ZnY₂GeO₆ [No. 148] was studied in BLYP, where its formation energy equals -2.57 eV/atom. Within hybrid DFT (HSE06), HfTiZnIn [No. 99] ((001) in-plane biaxial strain of +2.4%, no out-of-plane cell relaxation) is found to have a calculated band gap of 0.00 eV. Within DFT (r2SCAN), Zr₄AuSnC₂ [No. 187] (remark: doubtful: the average over energy may be far from the value at the Fermi level itself, and can even change the other way) is found to have a density of states within about 0.2 eV of the Fermi level of 0.597 states/eV per atom. HfPdCuIn [No. 216] was studied in DFT (PBEsol), where its lowest optical phonon at the zone centre (negative if imaginary) equals 114.5 cm⁻¹, its electron-phonon coupling constant λ equals 0.347 and its electrons' mean free path at 300 K equals 6.525 nm. Ga₂AlAsSb₂ [No. 156] (+0.75% uniaxial strain parallel to [0001]) was studied in hybrid DFT (HSE06), where its lowest optical phonon at the zone centre (negative if imaginary) equals 48.38 cm⁻¹. MgTe [No. 166] (+2% uniaxial strain parallel to [112̄0]) was studied in HSE06+D3, where its lattice constant c equals 21.37 Å, its density equals 3.810 g/cm³, its mean distance to the nearest neighbour equals 2.779 Å, its shortest distance from Te to its first shell of neighbours equals 2.779 Å, its longest distance from Te to its first shell of neighbours equals 2.879 Å and its mean transverse strain equals -0.706 %. As measured, unstrained MgTe (wurtzite, P63mc) has a density of 3.85 g/cm³. Within hybrid DFT (HSE06), Cd₃ZnS₂Te₂ [No. 160] is found to have a calculated smallest direct gap of 0.957 eV. Within DFT (PBEsol), LaCo₂Ag [No. 123] is found to have a formation energy of 0.30 eV/atom. Within DFT (LDA), NbRu₂In [No. 225] is found to have a formation energy of -0.23 eV/atom. BaAgGe₃ [No. 42] was studied in DFT (PBEsol), where its density of states within about 0.4 eV of the Fermi level equals 0.279 states/eV per atom and its highest zone-centre vibration of the computed cell equals 204.6 cm⁻¹. Within DFT (PBEsol), NaAgF₂ [No. 166] is found to have a bulk modulus of 39 GPa. Within hybrid DFT (HSE06), Hf₂GaC [No. 166] is found to have an elastic Debye temperature of 390.4 K. SrAu2Si2 [I4/mmm] (on the lattice of LaAu2Si2) was studied in DFT (r2SCAN), where its lowest optical phonon at the zone centre (negative if imaginary) equals 51.79 cm⁻¹. CsNa₂InCl₆ [No. 146] was studied in hybrid DFT (HSE06), where its volume equals 29.6 Å³/atom. alpha-Si3N4 [P31c] (+1.5% biaxial strain in the (11-20) plane) was studied in DFT (PBEsol), where its lowest optical phonon at the zone centre (negative if imaginary) equals 194.5 cm⁻¹, its mean electronic relative permittivity equals 4.364 and its long-wavelength refractive index (mean over directions) equals 2.089. In the lab, unstrained Si3N4 (P63/m) shows an electronic permittivity of 4. In the lab, unstrained Si3N4 (α, P31c) shows a refractive index of 2.1 (single crystal). TaNbPt₂ [No. 12] (ε_biax = +0.8% in the (001) plane) was studied in BEEF-vdW, where its density of states within about 0.2 eV of the Fermi level equals 0.888 states/eV per atom, its energy relative to the unstrained cell equals 2.706 meV/atom and its mean in-plane stress, positive in tension equals 3.287 GPa.